Formula	Space group	Case	Method	Remark	Result	experimental value
YTaO4	P21	(100) surface, 5.1 Å film	HSE06@PBE	-	calculated smallest valence-to-conduction band gap at the same k-point 4.836 eV	bulk YTaO4 (C2/c): band gap = 5.0 eV (transmittance)
HfTiTa₂Nb₂C₆	P3m1, trigonal	point defect Mo_Hf, on 1 of 4 sublattice sites	DFT-PBEsol	-	DOS within ~0.4 eV of EF 0.328 states/eV per atom	-
SnZnSeTe	R3m	-	DFT-PBEsol	doubtful	c-axis lattice parameter 20.73 Å	-
HfZrO4	P-4m2	Bi substituting for Zr, 1 in 4	DFT-PBE	-	unit-cell parameter a 3.641 Å; c-axis lattice parameter 5.318 Å; average nearest-neighbor distance at the 4-coordinate dopant site 2.223 Å; relative change in volume per atom 3.182 %	-
β-brass (CuZn)	Pm3̄m, cubic	(110) facet, film 10.5 angstroms in thickness	DFT (LDA)	-	WF 4.78 eV	-
L12 Cu₃Pt	-	-	DFT-PBE	-	formation energy per atom -0.13 eV atom⁻¹	formation enthalpy = -43.19 kJ/mol (powder, direct synthesis calorimetry)
C14 Mg2Y	P63/mmc	(10-10) surface, 10.4 Å film	DFT (r2SCAN)	doubtful: it includes the strain energy of another functional's geometry	specific surface energy 0.99 J/m^2	-
monoclinic InSe	C2/m	sheet, 4 layers	PBE+D3	-	hole effective mass mh* harmonically averaged over directions 0.925 m_0	-
ordered Na₀.₂₅Li₀.₇₅H	Pm3̄m, cubic	-	GW (G₀W₀@PBE)	-	calculated bandgap energy 5.22 eV	-
ScPdSb	Imm2	Au substituting for Pd, under +0.75% of biaxial strain in the (110) plane (on the ordered crystal's own axes), 1 in 8	mBJ	-	calculated E_LUMO − E_HOMO 0.000 eV	-
MgCd₂ZnS₄	P3m1, trigonal	neutral point defect V_S (next to 1 Cd and 3 Zn), 32-atom host supercell	mBJ	-	calculated maximum gap around the Fermi energy 2.283 eV; calculated E_LUMO − E_HOMO 2.283 eV	-
(101̄0) CoAg surface	R3̄m, rhombohedral	film 5.4 angstroms in thickness	BLYP	-	DOS within ~0.2 eV of EF 1.178 states/eV per atom; electron spin polarization in an energy window around EF -74.94 %; max. atomic spin moment ms 1.818 μB	-
(010) Sn₂Si₂Ge₃C surface	Cm, monoclinic	film 9.7 angstroms in thickness	DFT-PBE	-	specific surface energy 0.36 J/m^2	-
ScNbP2Br2	Pm	sheet, 2 layers	PBE+D3(BJ)	-	calculated bandgap energy 0.91 eV	-
(112̄0) zinc tin nitride surface	R3m, rhombohedral	film 5.1 angstroms in thickness	DFT-PBE	-	specific surface energy 1.22 J/m^2	-
metallic silver	-	-	DFT-PBEsol	-	DOS within ~0.2 eV of EF 0.276 states/eV per atom; average Fermi velocity 13.86 10⁵ m/s	-